Task: estimate the DFT-PBEsol result for CaFeF₄ (I4/mcm) (-1.2% equibiaxial strain in (001)).
Answer: volume 12.4 Å³/atom

Task: estimate the MACE-MPA-0+D3(BJ) (machine-learned potential) result for Cs₂BiSbO₄ (P1).
Answer: energy of formation -1.62 eV/atom

Task: estimate the EAM (force field) result for Al₃Fe (Pm3̄m).
Answer: longitudinal speed of sound in a polycrystal 6.965 km/s, transverse speed of sound in a polycrystal 3.553 km/s and elastic Debye temperature 474.9 K

Task: estimate the DFT-PBEsol result for paraelectric cesium dihydrogen phosphate (remark: without LO-TO splitting).
Answer: top optical phonon 2527 cm-1
Measurements on CsH2PO4 (P21) find a highest zone-centre phonon of 2680 cm⁻¹ (80 K, Raman).

Q: What does DFT-PBEsol give for Ba2ZrSnO6 (Fm-3m)?
A: The density is 6.753 g/cm³, the mean distance to the nearest neighbour is 2.243 Å, the lattice constant a is 8.297 Å and the mean distance from the Ba site to its 8 nearest neighbours is 2.933 Å.

Task: estimate the DFT-PBEsol result for lonsdaleite (carbon).
Answer: volume 5.6 Å³/atom
Experimentally, it has a volume of 5.56 Å³/atom (diffraction).

Task: estimate the DFT-r2SCAN result for In₃AlN₄ (Pm) (ε_[100] = +1%, uniaxial).
Answer: lattice constant a 5.613 Å, lattice constant b 3.410 Å, lattice constant c 5.957 Å, density 6.225 g/cm³, mean distance to the nearest neighbour 2.025 Å and shortest distance from In to its first shell of neighbours 2.119 Å

Q: What does B3LYP give for CdBi4Te7 (P-3m1) (at 4 GPa)?
A: The calculated smallest direct gap is 1.026 eV.

Q: What does DFT-r2SCAN give for Al₃InN₄ (Pm3̄m) (at a pressure of 6 GPa)?
A: The mean electron mass is 0.37 m_e.

Task: estimate the SevenNet-0 (machine-learned potential) result for In₃PAsSb (Cm).
Answer: shear modulus (Hill average) 14.91 GPa, Young's modulus (Hill average) 39.99 GPa, Poisson's ratio (Hill average) 0.341, Vickers hardness (empirical estimate) 2.252 GPa, longitudinal speed of sound in a polycrystal 3.456 km/s and transverse speed of sound in a polycrystal 1.697 km/s

Task: estimate the revPBE result for FeCo₂PtB₄ (Pm) (remark: doubtful).
Answer: density of states within about 0.2 eV of the Fermi level 0.236 states/eV per atom

Task: estimate the DFT-r2SCAN result for AlBP₂ (P4̄m2) (remark: doubtful: it includes the strain energy of another functional's geometry).
Answer: energy of formation -0.34 eV/atom